DFT results

PdTe$_{5}$ (space group C2/m), (001) in-plane biaxial strain of +2%, no out-of-plane cell relaxation / HSE06 / computed band gap 0.0 eV
GeC (space group R3m) / r²SCAN / hole mass (harmonic mean over directions) 0.379 m_e
TiB (space group Pnma), +4.5% uniaxial strain along [100] / BEEF-vdW / volume 11 Å³ per atom [experimental value: unstrained TiB (Pnma): volume = 10.67 Å³/atom (diffraction)]
Cs4Ag2PBi (space group Amm2) / HSE06 / lattice constant a 6.849 Å / lattice constant b 11.48 Å / lattice constant c 8.261 Å / density 5.047 g/cm³ / mean distance to the nearest neighbour 3.140 Å